Crystal & Symmetry & Functional & Remark & Highest zone-center phonon [cm-1] & expt. \\
\hline
β-potassium chromate(VI) & - & DFT (r2SCAN) & without LO-TO splitting & 976 & - \\
SnZrS$_{3}$ & Pnma & revPBE+D3 & without LO-TO splitting & 343 & highest zone-centre phonon = 331.5 cm⁻¹ (single crystal, 5 K, Raman) \\
pyrochlore lanthanum hafnium oxide & - & RPBE & without LO-TO splitting & 713 & highest zone-centre phonon = 755 cm⁻¹ (pyrochlore, powder, highest Raman-active mode, F2g, Raman spectroscopy) \\
diamond cubic silicon & - & PBE0 & without LO-TO splitting & 531 & highest zone-centre phonon = 523 cm⁻¹ (298 K, Raman scattering) \\
monteponite (cadmium(II) oxide) & - & RPBE & without LO-TO splitting & 207 & highest zone-centre phonon = 262 cm⁻¹ (rocksalt, infrared measurements) \\
lithium fluoride (LiF) & Fm-3m & r2SCAN+D3 & without LO-TO splitting & 339 & highest zone-centre phonon = 305.2 cm⁻¹ \\
AlB2-type MgB2 & P6/mmm & PBE+D3 & without LO-TO splitting & 700 & - \\
fluorite-type strontium chloride & Fm-3m & r2SCAN0 & without LO-TO splitting & 185 & - \\
ZB gallium(III) arsenide & - & PBE0 & without LO-TO splitting & 270 & highest zone-centre phonon = 268.2 cm⁻¹ (far-infrared ellipsometry) \\
rocksalt sodium iodide & - & rev-vdW-DF2 & without LO-TO splitting & 118 & NaI (Fm-3m): highest zone-centre phonon = 115 cm⁻¹ (film, far-infrared transmission) \\
perovskite potassium cobalt trifluoride & - & r2SCAN+D4 & without LO-TO splitting & 445 & highest zone-centre phonon = 423 cm⁻¹ (at room temperature, by infrared reflectivity, on a single crystal) \\
potassium hexafluoroyttrate (K$_{3}$YF$_{6}$) & P2$_{1}$/c & PBEsol, harmonic, on the crystal relaxed again in that & without LO-TO splitting & 459 & - \\
Ta3N5 & Cmcm & PBE+D3 & without LO-TO splitting & 885 & Ta3N5 (orthorhombic Ta3N5, Cmcm): highest zone-centre phonon = 910 cm⁻¹ (film, 300 K, Raman spectroscopy) \\
InTi$_{2}$C MAX phase & - & hybrid DFT (HSE06) & without LO-TO splitting & 653 & - \\
lithium trivanadate (LiV$_{3}$O$_{8}$) & P2$_{1}$/m & BLYP & without LO-TO splitting & 1007 & - \\
AlTa$_{4}$C$_{3}$ & P6$_{3}$/mmc & r2SCAN+rVV10 & without LO-TO splitting & 686 & highest zone-centre phonon = 685 cm⁻¹ (α, highest Raman-active mode, E1g, Raman spectroscopy) \\
cubic zirconium dioxide & Fm-3m & vdW-DF-cx & without LO-TO splitting & 571 & ZrO2 (monoclinic, P21/c): highest zone-centre phonon = 757 cm⁻¹ (highest Raman-active mode, Raman spectroscopy) \\
AlTa$_{2}$C MAX phase & P6$_{3}$/mmc & r2SCAN+D3 & without LO-TO splitting & 675 & - \\
monoclinic copper(II) oxide & - & vdW-DF-cx & without LO-TO splitting & 532 & highest zone-centre phonon = 625 cm⁻¹ (monoclinic (tenorite), powder, 300 K, Raman spectroscopy) \\
CuBa$_{2}$TeO$_{6}$ & C2/m & PBEsol, harmonic, on the crystal relaxed again in that & without LO-TO splitting & 654 & - \\
vacancy-ordered double perovskite cesium hexaiodostannate & - & r2SCAN+rVV10 & without LO-TO splitting & 162 & - \\
cubic KTO & - & PET-MAD, harmonic, on a structure that the potential relaxed and DFT didn't & without LO-TO splitting & 489 & highest zone-centre phonon = 838 cm⁻¹ (cubic perovskite, 295 K, infrared reflectance) \\
diamond (carbon) & - & revTPSS & without LO-TO splitting & 1301 & highest zone-centre phonon = 1332 cm⁻¹ (diamond, single crystal, T2g, Raman) \\
Sr-122 (SrFe$_{2}$As$_{2}$) & I4/mmm & rVV10 & without LO-TO splitting & 273 & highest zone-centre phonon = 264 cm⁻¹ (tetragonal ThCr2Si2 type, 300 K, polarized Raman scattering) \\
tetragonal Na3SbS4 & P-421c & PET-OMAD, harmonic, on a structure that the potential relaxed and DFT didn't & without LO-TO splitting & 380 & - \\
tetragonal barium tungstate & - & r2SCAN0 & without LO-TO splitting & 978 & highest zone-centre phonon = 926 cm⁻¹ (scheelite, single crystal, 300 K, Raman scattering) \\
chalcopyrite ZnGeP2 & I-42d & optB86b-vdW & without LO-TO splitting & 381 & highest zone-centre phonon = 399 cm⁻¹ (optical phonon spectroscopy) \\
pyrochlore yttrium dititanate & - & r2SCAN+D4 & without LO-TO splitting & 791 & - \\
cubic boron arsenide & - & B3LYP & without LO-TO splitting & 695 & highest zone-centre phonon = 697.7 cm⁻¹ (zinc blende, single crystal, Raman spectroscopy) \\
bismuth telluride iodide (BiTeI) & P3m1 & revPBE & it relaxed far from the starting structure; without LO-TO splitting & 142 & highest zone-centre phonon = 150 cm⁻¹ (trigonal layered ambient-pressure phase, single crystal, polarised Raman spectroscopy) \\
rocksalt cobalt monoxide & Fm-3m & DFT-PBE & without LO-TO splitting & 353 & highest zone-centre phonon = 363.1 cm⁻¹ (distorted rocksalt, antiferromagnetic, single crystal, 8 K, infrared reflectivity) \\
HT-LCO & - & rev-vdW-DF2 & without LO-TO splitting & 578 & highest zone-centre phonon = 595 cm⁻¹ (rhombohedral layered, Raman spectroscopy) \\